According to r2SCAN, magnesium cyanamide (MgCN2) in R-3m (+2% biaxial strain in the (0001) plane, other dimensions held) has a static k value of 8.7.
According to r2SCAN, ZrVSi in P4/nmm has a mean atomic volume of 16.3 Å3/atom. When it is measured, the volume is 16.41 Å³/atom (diffraction).
At the HSE06+BSE level, CsRbLa2O4 in P-6m2 (+3% biaxial strain in the (0001) plane) shows a 589 nm refractive index with excitonic contributions included of 2.064.
According to r2SCAN, ScInZn2Rh2O8 in C2/m has a CBM effective mass of 0.55 m0.
According to PET-MAD-S 1.6 (machine-learned potential), wurtzite beryllium sulfide (+1% biaxial strain in the (0001) plane) has an elastic strain energy of 2.079 meV atom⁻¹ and a half-trace of the in-plane stress tensor (compression negative) of 2.260 GPa.
According to r2SCAN, TiRh2Ge2 in I4/mmm (+3% biaxial strain in the (001) plane) has a lowest zone-centre optic mode frequency (negative when imaginary) of 30.39 1/cm.
At the optB88-vdW level, MgCd3S3Se in Pm (remark: doubtful: it includes the strain energy of another functional's geometry) shows a formation energy from the elements of -0.92 eV per atom.
According to HSE06, SrCaCdAsSb in Cmc21 (+2% uniaxial strain along [100], other dimensions held) (remark: without LO-TO splitting) has a highest Γ-point phonon frequency of 211 1/cm.
According to PBEsol, Ga4Al3P7 in R3m has an isotropically averaged refractive index n(λ → ∞) of 3.095.
According to rVV10, WSn3S6Te2 in P3m1 (on the lattice of WMo3S6Te2) (remark: doubtful) has a density of electronic states g(E) within roughly 0.4 eV on either side of the Fermi level of 0.337 states/eV per atom.
At the PBEsol level, K3RbGe2As4 in Cm (-1% uniaxial strain along [100]) shows a computed Eg (direct) of 0.959 eV.
At the B3LYP+SOC level, BeGaAlSe4 in I-4 shows a mean atomic volume of 23.6 Å3/atom.
According to HSE06, BaMgAl3 in I-4m2 (+2% uniaxial strain along [100]) has a density of electronic states g(E) within roughly 0.2 eV on either side of the Fermi level of 0.296 states/eV per atom, an elastic strain energy of 2.368 meV atom⁻¹ and a uniaxial normal stress (compression negative) of 1.459 GPa.
According to r2SCAN, MgTaNi2 in P4/mmm has a mean atomic volume of 14.8 Å3/atom.
At the PBEsol level, WRu2Zn in Fm-3m shows a density of electronic states g(E) within roughly 0.2 eV on either side of the Fermi level of 0.155 states/eV per atom and an average vF of 5.222 10⁵ m/s.
At the PBEsol level, ZnGaAlS3O in P1 shows a computed Eg of 2.12 eV.